Computed values

y-yttrium pyrosilicate, -2% uniaxial deformation along [100] / PET-OMat-S (machine-learned potential) / volume per atom 13 A^3/atom [experimental value: unstrained Y2Si2O7 (P21/m): volume = 12.79 Å³/atom (diffraction)]
IrO2 (Pa-3), +2% biaxial strain in the (111) plane / PET-OMat-S (machine-learned potential) / volume per atom 10 A^3/atom [experimental value: unstrained IrO2 (P42/mnm): volume = 10.68 Å³/atom (diffraction)]
MoSiC2 (P3m1), P3m1-type order, 12% pairs of dissimilar atoms / PBE / volume per atom 12 A^3/atom
ZnCd2F2Br4 (P4/mmm) / LDA / volume per atom 26 A^3/atom
KGeAsF2 (P-6m2), P = 1.5 GPa / PBE / volume per atom 21 A^3/atom
GaAl2P3 (Cm) / PBE / volume per atom 21 A^3/atom
NbWN2Cl2 (Cm), (100) biaxial strain, ε = -2.4% / vdW-DF-C09 / volume per atom 14 A^3/atom
Li2Mn2Ge2O7 (Ama2) / PBE+U / volume per atom 15 A^3/atom
SrZn2N2 (P-3m1) / r2SCAN / volume per atom 13 A^3/atom
Sn3Si2GeO12 (P2), P = 2.5 GPa / r2SCAN / volume per atom 13 A^3/atom
rocksalt erbium arsenide / MS2 / volume per atom 23 A^3/atom [experimental value: volume = 23.54 Å³/atom (diffraction)]
Hf2GeSiO8 (I-4m2) / PBEsol / volume per atom 11 A^3/atom
2H-indium arsenide, (11-20) biaxial strain, ε = +0.5% / LDA / volume per atom 28 A^3/atom [experimental value: unstrained InAs (F-43m): volume = 27.79 Å³/atom (diffraction)]
VNbCN (R3m) / MACE-MPA-0 (machine-learned potential) / volume per atom 10 A^3/atom
Hf2ZrTiO8 (Amm2) / LDA / volume per atom 10 A^3/atom
Fe2PtNi (R-3m) / PBEsol / volume per atom 12 A^3/atom
Se (C2/m) / r2SCAN+D3(BJ) / volume per atom 22 A^3/atom [experimental value: Se (P21/c): volume = 29.25 Å³/atom (150 K, diffraction)]
Ga3N2As (I-4m2), -4.5% biaxial strain in the (100) plane / PBE / volume per atom 14 A^3/atom
BaPbTi2O6 (Pmm2), (100) biaxial strain, ε = +1.5% / MACE-MPA-0 (machine-learned potential) / volume per atom 14 A^3/atom
LaCrGe3 (P63/mmc), +3% uniaxial deformation along [11-20] / PET-OMat-S (machine-learned potential) / volume per atom 20 A^3/atom [experimental value: unstrained LaCrGe3 (P63/mmc): volume = 19.20 Å³/atom (295 K, diffraction)]
La2ScAlO6 (Pm) / PET-OMat-S (machine-learned potential) / volume per atom 16 A^3/atom
CoCu (Pmm2), (001) biaxial strain, ε = +0.75% / PBEsol / volume per atom 11 A^3/atom
Pd3Nb2Se8 (Pbam) / r2SCAN / volume per atom 23 A^3/atom
PTO (R3m), -1% uniaxial deformation along [0001] / PBEsol / volume per atom 12 A^3/atom [experimental value: unstrained PbTiO3 (P4mm): volume = 12.68 Å³/atom (298 K, diffraction)]
TaVN2 (P4/mmm), P = 2.5 GPa / PBEsol / volume per atom 10 A^3/atom
MoVS4 (P-6m2), (0001) biaxial strain, ε = -1.2% / PBE+D3(BJ) / volume per atom 17 A^3/atom
K2NiO2 (I4/mmm), (001) biaxial strain, ε = -3% / r2SCAN / volume per atom 19 A^3/atom [experimental value: unstrained K2NiO2 (I4/mmm): volume = 20.06 Å³/atom (diffraction)]
titanium orthosilicate (P-6m2) / LDA / volume per atom 20 A^3/atom
Cd3InAlO6 (R3m), P = 10 GPa / PBEsol / volume per atom 13 A^3/atom
PbCdSeTe (R3m) / LDA / volume per atom 27 A^3/atom
rock-salt PbSe (Fm-3m) / PBE / volume per atom 30 A^3/atom [experimental value: volume = 28.71 Å³/atom (diffraction)]
Au4Ag5In3 (P3m1) / PET-OMat-S (machine-learned potential) / volume per atom 19 A^3/atom